platinum, +0.5% isotropic strain within the (110) plane by r2SCAN meta-GGA → volume per atom 15.3 Å³/atom; vs expt.: unstrained Pt (Fm-3m): volume 15.09 Å³/atom (diffraction)
Au6Ag (P4/mmm) by SevenNet-l3i5 (machine-learned potential) (remark: without LO-TO splitting) → highest Γ-point phonon frequency 141 cm⁻¹
CdHgZn2S4 (Cm), ε = +1.5% along [010], all other strain components zero by r2SCAN meta-GGA → frequency of the lowest Γ-point optical mode (negative values denote imaginary frequencies) 28.23 cm⁻¹, mean electronic dielectric constant ε∞ 6.112, n∞ (orientational average) 2.472
HfSSe (P-3m1) by rVV10 → volume per atom 24.2 Å³/atom
Pd2AlSn3 (Pn-3m) by vdW-DF-cx → calculated electronic band gap 0.00 eV
MgZnO2 (P4/nmm) by r2SCAN meta-GGA → calculated lowest direct bandgap 3.757 eV; vs expt.: MgZnO2 (alloy, P63mc): band gap 4.5 eV (film)
TiPdGe (F-43m), +0.75% isotropic strain within the (110) plane by DFT (PBEsol) → volume per atom 17.1 Å³/atom; vs expt.: unstrained TiPdGe (P-62m): volume 15.52 Å³/atom (293 K, diffraction)
Y3PtZn2 (P-3m1) by SOGGA11 → density of states within about 0.2 eV of the Fermi energy 0.608 states/eV per atom
SnPt2S2Te3Se (Cm) by DFT-LDA (remark: doubtful: it includes the strain energy of another functional's geometry) → alloy formation enthalpy from the C2/m parent compounds SnPt2S2Se4 and SnPt2S2Te4 21.67 meV atom⁻¹
Pb4CdSTe4 (R-3m), uniaxial [1-100] strain of +1% by HSE06 hybrid DFT → calculated electronic band gap 0.89 eV
Ag3AuSe2 (R32) by r2SCAN meta-GGA → hole conductivity effective mass (directional harmonic mean) 0.796 m_0
MgZn2Cl6 (C2/m) by HSE06+D3(BJ) → electron band mass 0.42 m_0
RhNiSi4 (R-3m) by DFT (PBEsol) → ρλ figure of merit for basal-plane transport 16.62 10⁻¹⁶ Ω m², out-of-plane (c-axis) ρλ product 19.92 10⁻¹⁶ Ω m², Poisson's ratio νH in the Hill approximation 0.373, aggregate compressional wave velocity VP 6.535 km/s, S-wave velocity of the polycrystalline material 2.943 km/s, θD from elastic constants 410.4 K
silver aluminum sulfide (P3m1) by GLLB-SC → calculated lowest direct bandgap 3.204 eV; vs expt.: AgAlS2 (chalcopyrite, I-42d): band gap 3.13 eV
Sn2Ge2SSe3 (R3m), +1.5% uniaxial strain along [11-20], other dimensions held by r2SCAN meta-GGA (remark: without LO-TO splitting) → highest Γ-point phonon frequency 238 cm⁻¹
MnO (P42/mmc) by HSE06 hybrid DFT (remark: not the ground state; doubtful) → frequency of the lowest Γ-point optical mode (negative values denote imaginary frequencies) 80.54 cm⁻¹
Cs2Ba2AsSb (P4mm) by PET-OMAD-S (machine-learned potential) → elastic stiffness constant C44 1.25 GPa, Poisson's ratio νH in the Hill approximation 0.373, aggregate compressional wave velocity VP 2.059 km/s, S-wave velocity of the polycrystalline material 0.927 km/s, θD from elastic constants 86.13 K
Fr3CsBr4Cl4 (Amm2) by PET-MAD-S 1.6 (machine-learned potential) → ΔHf -1.64 eV/atom
KRbIn2As2O (Cm) by DFT (PBEsol) → volume per atom 26.3 Å³/atom
CaMg2H6 (P4/mmm), +1.6% isotropic strain within the (110) plane by TASK → calculated lowest direct bandgap 4.192 eV
TaWCr2 (Fm-3m) by SOGGA → volume per atom 13.8 Å³/atom
CoGe4 (Ccce) by MACE-MPA-0 (machine-learned potential) (remark: doubtful) → θD from elastic constants 359.8 K
V4GeSn3 (P-43m) by r2SCAN meta-GGA (remark: not the ground state; doubtful: the result may have an error that comes from the set-up or the analysis) → frequency of the lowest Γ-point optical mode (negative values denote imaginary frequencies) -278.8 cm⁻¹
chalcopyrite MgSiN2 (I-42d) by PET-OMat-S+D3(BJ) (machine-learned potential) → volume per atom 10.5 Å³/atom